DFT results

1. ordered Ti0.75Zr0.25O2 (space group Cmmm): r2SCAN meta-GGA atomic volume 9.7 Å³/atom
2. Ga2AlAs3 (space group P3m1), +2% uniaxial strain along [11-20]: GFN1-xTB (tight binding) atomic volume 23.4 Å³/atom
3. ScPb2BiO6 (space group Pmm2): DFT (PBEsol) atomic volume 14.5 Å³/atom
4. Ga3AlPAs3 (space group R3m), biaxially strained by +2% in the (0001) plane: GFN1-xTB (tight binding) atomic volume 23.7 Å³/atom
5. LiH2N (space group Fddd): PBE+D3(BJ) atomic volume 7.4 Å³/atom; vs experimental value: LiH2N (I-4): volume = 8.15 Å³/atom (diffraction)
6. Ru2IrCuAl2 (space group P4/mmm): DFT (PBEsol) atomic volume 13.0 Å³/atom
7. BaAl2HfO6 (space group P4/mmm): SevenNet-l3i5 (machine-learned potential) atomic volume 10.6 Å³/atom
8. Rb2Sn2O3 (space group R-3m), biaxially strained by +1% in the (0001) plane: DFT (PBE) atomic volume 25.1 Å³/atom; vs experimental value: unstrained Rb2Sn2O3 (R-3m): volume = 23.07 Å³/atom (diffraction)
9. MnRh2Lu (space group Fm-3m): r²SCAN+rVV10 atomic volume 16.0 Å³/atom
10. hcp Ru (space group P63/mmc), -1% biaxial strain in the (0001) plane: GFN1-xTB (tight binding) atomic volume 13.8 Å³/atom; vs experimental value: unstrained Ru (P63/mmc): volume = 13.57 Å³/atom (diffraction)
11. MgCd2BeTe4 (space group Cm): DFT (PBE) atomic volume 32.1 Å³/atom
12. zinc blende ZnSe (space group F-43m), +2% [111] uniaxial strain: DFT (PBEsol) atomic volume 22.6 Å³/atom; vs experimental value: unstrained ZnSe (F-43m): volume = 22.76 Å³/atom (diffraction)
13. LuPtCu4 (space group F-43m): DFT (PBE) atomic volume 14.5 Å³/atom
14. Hf5Al2C3 (space group R-3m), -2.4% [11-20] uniaxial strain: DFT (PBE) atomic volume 15.7 Å³/atom
15. HfGeSi2O8 (space group C2/m): DFT (PBEsol) atomic volume 9.3 Å³/atom
16. Ga3Al4P2As5 (space group Cm): DFT (PBEsol) atomic volume 22.1 Å³/atom
17. SnSSe (space group P3m1), P3m1-ordered, unlike-pair fraction 40%: PET-OMat-S+D3(BJ) (machine-learned potential) atomic volume 24.1 Å³/atom
18. PdNiAg2 (space group Pmmm), biaxially strained by -0.8% in the (010) plane: RPBE atomic volume 15.9 Å³/atom
19. MoSeTe (space group P-6m2): PET-OMat-S+D3(BJ) (machine-learned potential) atomic volume 21.8 Å³/atom
20. GeBiSbTe4 (space group R3m): rev-vdW-DF2 atomic volume 31.0 Å³/atom
21. ZnGeTi2O6 (space group R3), biaxially strained by -2% in the (0001) plane: DFT (PBE) atomic volume 11.3 Å³/atom
22. Ba2LaTaO6 (space group C2/m), biaxially strained by +2% in the (001) plane: DFT (PBEsol) atomic volume 16.3 Å³/atom
23. T1-phase NaNbO3: SevenNet-0 (machine-learned potential) atomic volume 12.4 Å³/atom; vs experimental value: NaNbO3 (Pbcm): volume = 11.88 Å³/atom (diffraction)
24. Pb2SeTe (space group R-3m), +1% biaxial strain in the (0001) plane: DFT (PBE) atomic volume 32.8 Å³/atom
25. Y6Ni16Si7 (space group Fm-3m): DFT (PBE) atomic volume 14.0 Å³/atom
26. PbCd3Se2Te2 (space group Pm), -1.6% biaxial strain in the (010) plane: DFT (PBE) atomic volume 34.7 Å³/atom
27. ScCoSi (space group Pnma), -2.25% [100] uniaxial strain: MACE-MPA-0 (machine-learned potential) atomic volume 14.4 Å³/atom
28. MgZn3SnO6 (space group R3m), -1% [1-100] uniaxial strain: DFT (PBE) atomic volume 12.3 Å³/atom
29. CsV2F7 (space group C2/c): PBE+U atomic volume 16.5 Å³/atom
30. Cs2RbGe3I9 (space group P-3m1): r2SCAN meta-GGA atomic volume 41.7 Å³/atom
31. BaSrHf2O6 (space group P4/mmm): MACE-MPA-0+D3(BJ) (machine-learned potential) atomic volume 14.3 Å³/atom
32. La2ScAlO6 (space group P4/mmm), at a pressure of 5 GPa: DFT (PBE) atomic volume 12.0 Å³/atom